Calculated properties

SrPdGe3 (No. 107), external pressure of 5 GPa by SevenNet-0 (machine-learned potential) (remark: without LO-TO splitting) -> highest zone-center phonon 216 cm-1
lanthanum niobate (No. 36) by DFT (PBEsol) -> static dielectric constant 114 [experimental value: LaNbO4 (C2/c): static permittivity 19.3 (ceramic, microwave frequency)]
YInSc2Te2 (No. 99), (001) biaxial strain, ε∥ = +1.6%, ε⊥ = 0 by PET-OMat-S (machine-learned potential) -> energy relative to the unstrained cell 5.047 meV/atom, mean in-plane stress, positive in tension 1.804 GPa
Sn2PbGe3Te6 (No. 1) by WC (remark: doubtful) -> electron effective mass 0.14 m_e
ordered Hg0.5Zn0.5Se (No. 26) by DFT (PBEsol) -> volume 25 Å³/atom
Mg4Pt3AuGa2 (C2), +2% biaxial strain in the (001) plane by DFT (r2SCAN) (remark: without LO-TO splitting) -> highest zone-center phonon 280 cm-1
ZrPtGe (No. 186) by TM -> density of states within about 0.2 eV of the Fermi level 0.270 states/eV per atom, energy relative to the F-43m structure -33.05 meV/atom
ordered HgS0.2Se0.8 (No. 160) by PET-OMAD-S (machine-learned potential) (remark: without LO-TO splitting) -> highest zone-center phonon 246 cm-1
YSeO3F (No. 11) by hybrid DFT (HSE06) -> formation energy -2.5 eV/atom
CsNaS (P63/mmc) by DFT (PBEsol) -> volume 31 Å³/atom [experimental value: CsNaS (P4/nmm): volume 30.43 Å³/atom (diffraction)]
Y2Si3Al3 (No. 47) by hybrid DFT (HSE06) -> formation energy -0.3 eV/atom
SnPtO4 (No. 10) by r2SCAN-L -> electron effective mass 1.42 m_e
CdPSeS2 (No. 12) by DD-PBE0 -> calculated band gap 2.7 eV
CoNiCu (P3m1) by DFT (r2SCAN) -> volume 11 Å³/atom
Li3Ga (Fm-3m), at 3 GPa by AM05 -> lowest optical phonon at the zone centre (negative if imaginary) 242.8 cm⁻¹
Cd2Hg3STe4 (No. 8) by PET-MAD-S 1.6+D3(BJ) (machine-learned potential) (remark: without LO-TO splitting) -> highest zone-center phonon 254 cm-1
CdI2-type silicon disulfide, uniaxial strain ∥ [11-20]: +2.25% by PBEsol+D3 -> energy relative to the unstrained cell 4.887 meV/atom, uniaxial stress, positive in tension 4.131 GPa
MoZn2Al (P4/mmm) by r2SCAN+SOC -> calculated band gap 0.0 eV
Mg2NiZn3 (No. 166) by PET-OMat-S (machine-learned potential) -> volume 15 Å³/atom
Rb2FCl (No. 166) by hybrid DFT (HSE06) -> volume 29 Å³/atom
HfTiMoPt (No. 139) by hybrid DFT (HSE06) -> bulk modulus 188 GPa
ZrPdIn (No. 63) by MACE-MPA-0 (machine-learned potential) (remark: without LO-TO splitting) -> highest zone-center phonon 162 cm-1
LaScSb (P4/nmm) by rSCAN -> density of states within about 0.4 eV of the Fermi level 1.073 states/eV per atom
ScPdF6 (P-1) by r2SCAN+SOC -> formation energy -2.8 eV/atom
ZrNbWPd (No. 71), uniaxial strain ∥ [010]: +2% by hybrid DFT (HSE06) -> calculated band gap 0.0 eV
NbMo2Se2Te4 (No. 156), ε_biax = -3% in the (0001) plane by r2SCAN+rVV10 -> lattice constant a 3.408 Å, lattice constant c 21.48 Å, density 7.326 g/cm³, mean distance to the nearest neighbour 2.662 Å, shortest distance from Se to its first shell of neighbours 2.587 Å, longest distance from Se to its first shell of neighbours 2.589 Å
ordered Cd0.25Hg0.75S (No. 160), external pressure of 0.5 GPa by DFT (r2SCAN) -> lattice constant a 4.174 Å, lattice constant c 40.82 Å, density 6.814 g/cm³, mean distance to the nearest neighbour 2.552 Å, mean distance from the S site to its 4 nearest neighbours 2.554 Å
VW2MoSi8 (No. 65) by PET-OMat-S (machine-learned potential) -> shear modulus (Hill average) 155.1 GPa, Young's modulus (Hill average) 370.0 GPa, Poisson's ratio (Hill average) 0.193, longitudinal speed of sound in a polycrystal 7.322 km/s, transverse speed of sound in a polycrystal 4.516 km/s, elastic Debye temperature 623.6 K
YNiGa2 (No. 166) by r2SCAN+rVV10 -> density of states within about 0.2 eV of the Fermi level 0.529 states/eV per atom, mean Fermi velocity 4.680 10⁵ m/s, Drude plasma energy (mean over directions) 4.675 eV, Drude plasma energy (in the basal plane) 5.354 eV, Drude plasma energy (along c) 2.867 eV, resistivity times mean free path, ρλ (mean over directions) 13.56 10⁻¹⁶ Ω m²
Ba2MgAlBO6 (R3m) by DFT (PBEsol) -> volume 13 Å³/atom
rock-salt tin(II) telluride, ε_biax = +1% in the (111) plane by DFT (PBEsol) -> energy relative to the unstrained cell 1.162 meV/atom, mean in-plane stress, positive in tension 0.680 GPa
sulphur (No. 20) by HSE06+D3 -> calculated band gap 2.9 eV [experimental value: S (Fddd): band gap 2.65 eV (298 K)]